DFT results

compound  space group  measured  method  result
CuSe<sub>6</sub>Cl<sub>2</sub>  P-1, triclinic  -  r2SCAN+rVV10  maximum integrated spin magnetization within an atomic sphere 0.43 μ_B
Sc<sub>3</sub>AgIn<sub>2</sub>  P4/mmm, tetragonal  -  r2SCAN  maximum integrated spin magnetization within an atomic sphere 0.36 μ_B
CuCrP2S6  P21/c  -  r2SCAN+rVV10  maximum integrated spin magnetization within an atomic sphere 2.76 μ_B; stabilization energy of the best altermagnetic state over the best competing magnetic state -7.9 meV per magnetic atom
Mn<sub>5</sub>Pd<sub>6</sub>In  P2/m, monoclinic  -  r2SCAN  maximum integrated spin magnetization within an atomic sphere 4.18 μ_B
SrCoF<sub>4</sub>  Ama2, orthorhombic  -  r2SCAN+U  maximum integrated spin magnetization within an atomic sphere 2.60 μ_B; stabilization energy of the best altermagnetic state over the best competing magnetic state -14 meV per magnetic atom
Ni<sub>3</sub>OF<sub>5</sub>  P1, triclinic  -  r2SCAN+U  maximum integrated spin magnetization within an atomic sphere 1.82 μ_B
Cs<sub>2</sub>Pa(BO<sub>3</sub>)<sub>2</sub>  R-3m, rhombohedral  -  r2SCAN  maximum integrated spin magnetization within an atomic sphere 0.79 μ_B
MoFeGa  P-62m, hexagonal  -  r2SCAN  maximum integrated spin magnetization within an atomic sphere 2.36 μ_B
YScCr<sub>2</sub>O<sub>6</sub>  R3, rhombohedral  -  r2SCAN+U  maximum integrated spin magnetization within an atomic sphere 2.41 μ_B
Sc<sub>2</sub>MoMn<sub>3</sub>  C2/m, monoclinic  -  r2SCAN  maximum integrated spin magnetization within an atomic sphere 3.31 μ_B
NiPd<sub>2</sub>O<sub>2</sub>(SeO<sub>4</sub>)  C2/c, monoclinic  -  r2SCAN+U  maximum integrated spin magnetization within an atomic sphere 1.65 μ_B
CuHgCoF6  C2/c  -  r2SCAN+U  maximum integrated spin magnetization within an atomic sphere 2.64 μ_B
FeAsO4  Pmn21  FeAsO4 (P21/c): ordered moment 4.01 μB (for Fe, 4.2 K, time-of-flight neutron powder diffraction)  r2SCAN+U  maximum integrated spin magnetization within an atomic sphere 3.99 μ_B; stabilization energy of the best altermagnetic state over the best competing magnetic state -4.6 meV per magnetic atom
Cu<sub>3</sub>(OH)<sub>2</sub>F<sub>4</sub>  P2<sub>1</sub>/c, monoclinic  -  r2SCAN+U  maximum integrated spin magnetization within an atomic sphere 0.77 μ_B; avg. spin splitting (VBM − 1 eV to VBM) 0.043 eV; average spin splitting within 1 eV above the conduction band minimum 0.012 eV
YGaIrO<sub>6</sub>  P-31c, trigonal  -  r2SCAN  maximum integrated spin magnetization within an atomic sphere 1.10 μ_B
RbCaRuCl<sub>6</sub>  P312, trigonal  -  r2SCAN+rVV10  maximum integrated spin magnetization within an atomic sphere 0.75 μ_B
KUGeO<sub>5</sub>  C2/c, monoclinic  -  r2SCAN+U  maximum integrated spin magnetization within an atomic sphere 0.89 μ_B; avg. spin splitting (VBM − 1 eV to VBM) 0.003 eV; average spin splitting within 1 eV above the conduction band minimum 0.032 eV; stabilization energy of the best altermagnetic state over the best competing magnetic state -0.2 meV per magnetic atom
La<sub>2</sub>Co<sub>4</sub>GaGe<sub>3</sub>  P-4m2, tetragonal  -  r2SCAN  maximum integrated spin magnetization within an atomic sphere 1.50 μ_B
GaTi<sub>2</sub>V<sub>2</sub>Se<sub>8</sub>  Imm2, orthorhombic  -  r2SCAN  maximum integrated spin magnetization within an atomic sphere 1.90 μ_B; stabilization energy of the best altermagnetic state over the best competing magnetic state -161 meV per magnetic atom
Ba<sub>4</sub>ZrV<sub>3</sub>O<sub>12</sub>  C2, monoclinic  -  r2SCAN+U  maximum integrated spin magnetization within an atomic sphere 0.74 μ_B
double perovskite Sr<sub>2</sub>MnTeO<sub>6</sub>  P2<sub>1</sub>/c, monoclinic  -  r2SCAN+U  maximum integrated spin magnetization within an atomic sphere 4.19 μ_B; avg. spin splitting (VBM − 1 eV to VBM) 0.005 eV; average spin splitting within 1 eV above the conduction band minimum 0.003 eV
Mg<sub>2</sub>FeRh<sub>5</sub>B<sub>2</sub>  P4/mbm, tetragonal  -  r2SCAN  maximum integrated spin magnetization within an atomic sphere 3.40 μ_B; stabilization energy of the best altermagnetic state over the best competing magnetic state -30 meV per magnetic atom
MnFe<sub>2</sub>  Immm, orthorhombic  -  r2SCAN  maximum integrated spin magnetization within an atomic sphere 3.40 μ_B
VRhSi  Pnma, orthorhombic  -  r2SCAN  maximum integrated spin magnetization within an atomic sphere 1.74 μ_B; stabilization energy of the best altermagnetic state over the best competing magnetic state -9.7 meV per magnetic atom